We ran r2SCAN+U on Li1 Mn2 O16 P5 [Pc] and found that its ΔHf is -2.38 eV/atom. When the copper technetium iodide Cu2TcI6 [P21/c] is calculated with r2SCAN, the ΔHf is -0.20 eV/atom. We ran r2SCAN on BaSr2MgSi2O8 [P-3m1] and found that its ΔHf is -3.27 eV/atom. We ran r2SCAN+rVV10 on Cd5 S1 Te4 [P3m1] and found that its ΔHf is -0.54 eV/atom. We ran r2SCAN+rVV10 on Br2 I2 Sn1 [C2/c] and found that its ΔHf is -0.57 eV/atom. We ran r2SCAN on B2 HfCo and found that its ΔHf is -0.41 eV/atom. Measurements on it find a formation enthalpy of -85.7 kJ/mol (by direct synthesis calorimetry). When the bismuth zirconium oxide Bi12ZrO20 [I23] is calculated with r2SCAN, the ΔHf is -1.48 eV/atom. When the gold indium iodide AuInI4 [I-4] is calculated with r2SCAN+rVV10, the ΔHf is -0.36 eV/atom. We ran r2SCAN on iron germanide [C2/m] and found that its ΔHf is 0.03 eV/atom. We ran r2SCAN on Al2 S2 Se2 Zn1 [C2] and found that its ΔHf is -1.09 eV/atom. We ran HSE06 on Al2 Ba1 Ge1 S6 [P1] and found that its ΔHf is -1.27 eV/atom. When the calcium zinc arsenide CaZn2As2 [P-3m1] is calculated with r2SCAN+rVV10, the ΔHf is -0.80 eV/atom.